Calculated properties

Ti4AlPN2 (space group P-6m2) by PBEsol => calculated band gap 0.00 eV
TlRb2SbBr6 (space group Fm-3m) by HSE06 => calculated band gap 1.67 eV
Pt2Ge (space group I4/mmm) by r2SCAN => calculated band gap 0.00 eV
AlInCu2Te4 (space group I-4) by HSE06 => calculated band gap 1.56 eV
KBaBi (space group P-62m) by r²SCAN+rVV10 => calculated band gap 0.43 eV
ferroelectric TaLiO3 by HSE06 => calculated band gap 5.38 eV; vs lab value: band gap 4.8 eV
WPtO4 (space group Cmmm) by HSE06 => calculated band gap 0.56 eV
BeNa2K2P2 (space group R-3m) by HSE06 => calculated band gap 1.64 eV
Be4Ba15O12Te7 (space group R-3m) by HSE06 => calculated band gap 3.21 eV
CaCs2SiO4 (space group I-4) by DD-r²SCANH with spin-orbit coupling => calculated band gap 7.19 eV
SrSiP2 (space group I-42d) by r2SCAN => calculated band gap 1.53 eV
TaTlCl6 (space group C2/c) by G0W0 with spin-orbit coupling => calculated band gap 4.65 eV
trigonal SbI3 by HSE06 => calculated band gap 2.64 eV; vs lab value: band gap 2.3 eV
(AsBr3)(BrCl)3 (space group R3) by rev-vdW-DF2 => calculated band gap 2.05 eV
BiSF (space group P4/nmm) by HSE06 => calculated band gap 2.25 eV
SrSn2P2 (space group R-3m) by HSE06 => calculated band gap 0.10 eV
PtLi2H4 (space group P4/mmm) by r²SCAN+rVV10 => calculated band gap 0.00 eV
K2PtP2 (space group Cmcm) by an optimally tuned hybrid with spin-orbit coupling => calculated band gap 1.20 eV
CH2N2 (space group Fdd2) by r2SCAN => calculated band gap 6.02 eV
RhPS (space group P213) by HSE06 => calculated band gap 2.25 eV
TaAcO4 (space group Cmc21) by GW (G0W0 from r²SCAN) => calculated band gap 5.26 eV
TaAcRa2O6 (space group R3) by DD-r²SCANH with spin-orbit coupling => calculated band gap 5.84 eV
LiBO2 (space group Pnma) by HSE06 => calculated band gap 7.04 eV; vs lab value: LiBO2 (P21/c): optical gap 7.56 eV (vacuum-UV transmission cutoff)
rutile GeO2 (space group P42/mnm) by HSE06 => calculated band gap 3.74 eV; vs lab value: band gap 4.68 eV (rutile, 10 K, optical absorption)